Formula, Space group, Case, Theory, Remark, Result, experiment
cubic WTa, "Fd-3m, #227", -, DFT (LDA), -, softest optical mode frequency at q = 0 (negative if unstable) 167.4 cm⁻¹, -
SrCaO2, I41/amd, -, DFT (r2SCAN), -, softest optical mode frequency at q = 0 (negative if unstable) 142.9 cm⁻¹; Tr(κL)/3 at room temperature 7.756 W/m-K; phonon thermal conductivity κph in the plane normal to c at room temperature 7.720 W/m-K; lattice thermal conductivity κL along c at room temperature 7.826 W/m-K; average lattice thermal conductivity of the isotopically pure crystal at room temperature 7.782 W/m-K, -
rhombohedral SnPbSc2O6, "R3, #146", -, LAK, -, calculated energy gap 3.0 eV, -
Mo2STe3, P-3m1, -1% biaxial strain in the (0001) plane, BEEF-vdW, -, softest optical mode frequency at q = 0 (negative if unstable) 12.38 cm⁻¹, -
B2 RhMn, -, -, DFT (PBEsol), without LO-TO splitting, highest-frequency Γ mode without LO–TO splitting 232 cm⁻¹, -
trigonal Mg6CaBa2Sb6, "P-31m, #162", -, PET-OMat-S (machine-learned potential), -, Tr(κL)/3 at room temperature 2.283 W/m-K; phonon thermal conductivity κph in the plane normal to c at room temperature 2.323 W/m-K; lattice thermal conductivity κL along c at room temperature 2.201 W/m-K; average lattice thermal conductivity of the isotopically pure crystal at room temperature 2.302 W/m-K, -
SrO2, C2/c, at 5 GPa, hybrid DFT (HSE06), -, calculated energy gap 4.6 eV, -
xenotime-type lutetium phosphate, -, under an applied pressure of 6 GPa, DFT (PBEsol), -, calculated energy gap 6.3 eV, LuPO4 (I41/amd) at ambient pressure: optical gap = 8.6 eV (host exciton creation energy)
orthorhombic gallium antimonide, "Cmc2_1, #36", -, DFT (PBEsol), -, cell volume per atom 28 A^3/atom, -
cubic ZnPd2Ni, "Fm-3m, #225", lattice fixed to that of NiAu2Zn, WC, -, electronic density of states near the Fermi level (within about 0.2 eV) 1.203 states/eV per atom; mean magnitude of the group velocity on the Fermi surface 1.715 10⁵ m/s; spin polarization ratio near the Fermi energy -70.72 %; maximum atom-resolved spin moment 0.570 μ_B, -
Cu3PS4, I-42m, -, DFT (r2SCAN), -, orientationally averaged effective hole mass (harmonic average) 0.483 m_e, -
Fr2K4I4BrCl, Cm, -, TM, -, FrK2I2Br–FrK2I2Cl mixing energy (Cm endmembers as reference) 0.989 meV per atom, -
triclinic TlTeS, "P1, #1", -, DFT (PBEsol), -, cell volume per atom 29 A^3/atom, -
trigonal Sc2O, "P-3m1, #164", -, DFT (r2SCAN), -, electronic density of states near the Fermi level (within about 0.2 eV) 0.877 states/eV per atom; mean magnitude of the group velocity on the Fermi surface 2.687 10⁵ m/s, -
L12 GaPt3, -, -, DFT (r2SCAN), -, softest optical mode frequency at q = 0 (negative if unstable) 89.39 cm⁻¹, -
dhcp palladium, -, under uniaxial strain of -1.6% in the [11-20] direction, MACE-MPA-0 (machine-learned potential), without LO-TO splitting, highest-frequency Γ mode without LO–TO splitting 200 cm⁻¹, -
trigonal LiScSe2, "P-3m1, #164", -, DFT (PBEsol), without LO-TO splitting, highest-frequency Γ mode without LO–TO splitting 373 cm⁻¹, -
white tin (tin), -, "ε = +1.5% along [100], all other strain components zero", optB88-vdW, -, electronic density of states near the Fermi level (within about 0.2 eV) 0.555 states/eV per atom; mean magnitude of the group velocity on the Fermi surface 11.45 10⁵ m/s; E_strain 1.413 meV per atom; stress along the uniaxial loading direction (positive for tension) 0.862 GPa, -
tetragonal Cu8PtNi, "P4/m, #83", -, PET-MAD-S 1.6 (machine-learned potential), without LO-TO splitting, highest-frequency Γ mode without LO–TO splitting 242 cm⁻¹, -
Na2Bi2O2SSe, P4mm, +1.5% uniaxial strain along [001], DFT (r2SCAN), -, cell volume per atom 19 A^3/atom, -
hexagonal Ir3ScB2, "P6/mmm, #191", -, HSE03, -, cell volume per atom 13 A^3/atom, -
3R-molybdenum diselenide, -, "ε = +1.5% along [11-20], all other strain components zero", PET-OMAD-S+D3(BJ) (machine-learned potential), -, softest optical mode frequency at q = 0 (negative if unstable) 167.3 cm⁻¹, -
rhombohedral HfZnO3, "R3c, #161", "ε = +1.5% along [1-100], all other strain components zero", TASK, -, calculated energy gap 5.3 eV, -
trigonal WMo3Ti2C3, "P3m1, #156", -, hybrid DFT (HSE06), -, electronic density of states near the Fermi level (within about 0.2 eV) 0.407 states/eV per atom, -
Ba2ZrPbO6, Fm-3m, -, DFT (r2SCAN), -, E_f -2.8 eV atom⁻¹, -
triclinic ordered Hf0.5Zr0.5Pb2, "P-1, #2", -, DFT (PBEsol), -, compression modulus 81 GPa, -
trigonal RuPbTeO6, "P312, #149", -, DFT (r2SCAN), -, E_f -1.2 eV atom⁻¹, -
orthorhombic ordered Sn0.5Ge0.5, "Imm2, #44", -, DFT (PBEsol), -, cell volume per atom 29 A^3/atom, -
tetragonal Rh2LaB2N, "I4/mmm, #139", -, PET-OMAD-S (machine-learned potential), -, "elastic stiffness c44 59.04 GPa; Poisson's ratio (Hill) 0.337; speed of sound (longitudinal, polycrystalline) 5.753 km/s; polycrystalline transverse sound velocity 2.852 km/s; Debye temperature from elastic wave velocities 412.0 K", -
rhombohedral Sb2S2Se, "R-3m, #166", -, HSE06+D3, -, calculated energy gap 1.0 eV, "Sb2S2Se (alloy, Pnma): band gap = 1.42 eV (film, optical transmission)"
tetragonal Ir7Ag, "P4/mmm, #123", -, HSE12, -, calculated energy gap 0.0 eV, -
WPt2, I4/mmm, -, MACE-MPA-0 (machine-learned potential), -, E_f -0.2 eV atom⁻¹, -